Computed values

According to PBE, AlGaO3 [R32] has a volume of 9.4 Å^3/atom.
According to SevenNet-l3i5 (machine-learned potential), Ba2TaSnO6 [P4/mmm] ((001) in-plane biaxial strain of +1.2%) has an energy difference ΔE with respect to the unstrained lattice of 3.648 meV/atom and an average in-plane stress (tensile positive) of 3.221 GPa.
According to r²SCAN, In3Sn [Cmmm] has a volume of 26.6 Å^3/atom.
In experiments on ZnS (F-43m), the volume is 19.84 Å³/atom (diffraction). According to PET-MAD-S 1.6+D3(BJ) (machine-learned potential), sphalerite (ZnS) has a volume of 19.3 Å^3/atom.
Measurements on TaAl3 (I4/mmm) find a volume of 15.75 Å³/atom (293 K, diffraction). At the EAM (force field) level, D022 TaAl3 shows a volume of 16.8 Å^3/atom.
As measured, PbTiO3 (P4mm) has a volume of 12.63 Å³/atom (diffraction). At the PET-OMat-S (machine-learned potential) level, tetragonal PbTiO3 [P4mm] shows a volume of 14.0 Å^3/atom.
At the PBE+U level, NaBaCrO3 [Cmce] shows a magnetization M of 0.00 μB per atom.
At the SevenNet-l3i5 (machine-learned potential) level, LaAu [Cmcm] (at 2 GPa) shows a volume of 27.3 Å^3/atom.
At the r²SCAN level, ordered Sn0.5Ge0.25Si0.25Se2 [Pmmm] shows a D(E) averaged from about 0.4 eV below to about 0.4 eV above EF of 0.301 states/eV per atom.
According to MACE-MPA-0+D3(BJ) (machine-learned potential), Cd2SSe [P3m1] (+2.25% biaxial strain in the (11-20) plane, other dimensions held) has an energy difference ΔE with respect to the unstrained lattice of 9.131 meV/atom and an average in-plane stress (tensile positive) of 2.287 GPa.
As measured, SnO (P4/nmm) has a band gap of 0.7 eV (indirect, approximate). At the vdW-DF level, α-SnO [P4/nmm] (started as Cmce) shows a theoretical bandgap of 1.08 eV.
According to PBEsol, Sr3ZrTi2O9 [Cmmm] has a theoretical smallest valence-to-conduction band gap at the same k-point of 2.420 eV.
According to LDA, a sheet of InSe (+0.75% biaxial strain in its plane) has an EA of 4.94 eV.
According to PBE, Ca3NiReSe7 [I4mm] has a theoretical bandgap of 0.00 eV.
According to rev-vdW-DF2, ordered PdSe1.5S0.5 [Pc] (at 3 GPa) has a maximum distance from S to its first-shell neighbors of 2.525 Å and a dilatation ΔV/V of -8.470 %.
At the r2SCAN0 level, ScGe2SbTe5 [P3m1] shows a theoretical bandgap of 1.18 eV.
According to r2SCAN+D4, In2GaPAs2 [Cm] (-1% biaxial strain in the (001) plane) has an energy difference ΔE with respect to the unstrained lattice of 1.869 meV/atom and an average in-plane stress (tensile positive) of -1.195 GPa.
According to PET-OMat-S (machine-learned potential), ordered Ge0.25Si0.75O2 [Cmmm] (remark: without LO-TO splitting) has a highest Γ-point phonon frequency of 873 1/cm.
Experimentally, InS (Pnnm) has a band gap of 2.07 eV (β, orthorhombic, indirect). According to GW (G0W0 from PBE), InS [Pnnm] has a theoretical bandgap of 2.29 eV.
As measured, Zr (P63/mmc) has a = 3.23, c = 5.15 Å (cph) and a density of 6.5 g/cm³ (α). At the PBEsol level, hexagonal close-packed Zr shows a lattice parameter a of 3.179 Å, a length of lattice vector c of 5.112 Å, a ρ_calc of 6.770 g/cm³ and a mean nearest-neighbour distance of 3.147 Å.
According to PET-OMat-S (machine-learned potential), Hf2Ru2VN5 [I4/mmm] has a lowest zone-centre optic mode frequency (negative when imaginary) of -183.4 1/cm.
At the PBEsol level, Li2PbIn [Fm-3m] shows a ρ_calc of 6.931 g/cm³, a mean nearest-neighbour distance of 2.968 Å, a lattice parameter a of 6.853 Å and an average distance from the Pb site to its 8 nearest neighbors of 2.968 Å.
According to PBE, ordered GaP0.25As0.5Sb0.25 [Pm] (lattice fixed to that of In4PAs2Sb) (remark: without LO-TO splitting) has a highest Γ-point phonon frequency of 244 1/cm.
According to RPBE, ScGaO3 [Cm] (lattice fixed to that of InGaO3) has a theoretical bandgap of 2.66 eV.
According to r²SCAN, ordered Sr0.5Ca0.5RuO3 [I-42m] (-2.4% (001) biaxial strain, out-of-plane dimension fixed) (remark: doubtful: the average over energy may be far from the value at the Fermi level itself, and can even change the other way) has a D(E) averaged from about 0.2 eV below to about 0.2 eV above EF of 0.249 states/eV per atom.
In experiments on CuBiS2 (Pnma), the volume is 21.85 Å³/atom (diffraction). At the PBE+D3(BJ) level, emplectite (CuBiS2) shows a volume of 21.4 Å^3/atom.
According to PBEsol, ordered Cs0.5Rb0.5Cl0.5I0.5 [P4mm] ((001) in-plane biaxial strain of -3.6%) has a volume of 45.5 Å^3/atom.
At the PBE0 level, ordered In0.5Ga0.25Al0.25Sb [P-4m2] shows a theoretical bandgap of 1.35 eV.
According to LAK, ordered In0.5Ga0.5P0.5Sb0.5 [P3m1] (remark: doubtful: it includes the strain energy of another functional's geometry) has a heat of formation of -0.29 eV/atom.
According to PBEsol, Al8C4S3O [R3m] ((0001) in-plane biaxial strain of +0.5%) has an energy difference ΔE with respect to the unstrained lattice of 0.606 meV/atom and an average in-plane stress (tensile positive) of 1.472 GPa.
According to PBEsol, ordered SnHf0.5Ti0.5O3 [Amm2] has a heat of formation of -2.50 eV/atom.
At the PBEsol level, Fe3CoPdCu [Amm2] shows a ρ_calc of 9.321 g/cm³, a mean nearest-neighbour distance of 2.488 Å, a lattice parameter a of 3.644 Å, a lattice constant b of 3.643 Å, a length of lattice vector c of 10.64 Å and an average distance from the Cu site to its 12 nearest neighbors of 2.549 Å.